DFT results

PBEsol predicts that magnesium zinc hafnium oxide (MgZnHf2O6) (space group R3) (-2.4% biaxial (0001) strain at constant perpendicular cell length) has a calculated band gap of 4.63 eV.

r2SCAN predicts that NaMgBi intermetallic (space group P4/nmm) has an elastic Debye temperature of 192.4 K.

When LiCl (Fm-3m) is measured, the static permittivity is 11.1. PBE gives lithium chloride (LiCl) (space group P63mc) a static dielectric constant of 4.8.

Measurements on unstrained YFe2 (Fd-3m) find a saturation moment per atom of 0.9333 μB. LAK gives YFe2 (space group P63/mmc) (+2.25% biaxial strain in the (0001) plane) a magnetic moment of 1.18 μB per atom.

PBE gives titanium iridium platinum silicide (Ti2IrPtSi4) (space group Pm) (uniaxially strained by +1% along [010]) a volume of 14.7 Å³ per atom.

Measurements on CdO (Fm-3m) find a volume of 12.95 Å³/atom (diffraction). PET-OMAD-S (machine-learned potential) gives cadmium(II) oxide (CdO) (space group P63/mmc) a volume of 13.2 Å³ per atom.

PBEsol predicts that HfNbCN (space group P3m1) has a density of states within about 0.2 eV of the Fermi level of 0.650 states/eV per atom and a mean Fermi velocity of 3.037 10⁵ m/s.

PBEsol predicts that barium ruthenium oxide (Ba3Ru2O7) (space group I4/mmm) (remark: doubtful) has a magnetic moment of 0.30 μB per atom.

PBE+D3(BJ) gives Hg4GaVO8 (space group F222) (+3.6% shear strain between [001] and [010]) (remark: doubtful: the differences between the cells may be largely numerical noise or rounding) an electron effective mass of 0.43 electron masses.

PET-OMat-S (machine-learned potential) gives Al2 As1 P1 (space group R3m) ((0001)-plane biaxial strain: +2.4%) an energy relative to the unstrained cell of 12.74 meV/atom and a mean in-plane stress, positive in tension of 3.715 GPa.

PBEsol gives ErNi4Ag intermetallic (space group F-43m) ((001)-plane biaxial strain: -0.5%) (remark: doubtful) a density of states within about 0.2 eV of the Fermi level of 2.023 states/eV per atom, a spin polarisation near the Fermi level of -55.13 % and an energy relative to the unstrained cell of -41.25 meV/atom.

r2SCAN predicts that indium aluminum nitride (In3Al5N8) (space group Pm) (at the lattice parameters of Ga3Al5N8) has a lowest optical phonon at the zone centre (negative if imaginary) of 68.76 cm⁻¹, a mean electronic relative permittivity of 4.872 and a long-wavelength refractive index (mean over directions) of 2.207.

PBE gives Al1 As2 Ga2 P1 (space group Imm2) an electron effective mass of 0.07 electron masses.

MACE-MPA-0 (machine-learned potential) predicts that Hf4 La2 Li1 Na1 O12 (space group P1) has a lowest optical phonon at the zone centre (negative if imaginary) of 66.93 cm⁻¹.

LDA gives Ge1 I3 Tl1 (space group R3m) (remark: doubtful: the gap is so narrow that the bands may be inverted) a hole mass (harmonic mean over directions) of 0.054 m_e.

r2SCAN predicts that O2 Pb1 Te1 Ti1 (space group P4/mmm) has a density of 7.418 g/cm³, a mean distance to the nearest neighbour of 2.361 Å, a lattice constant a of 4.094 Å, a lattice constant c of 5.537 Å and a mean distance from the Te site to its 2 nearest neighbours of 2.769 Å.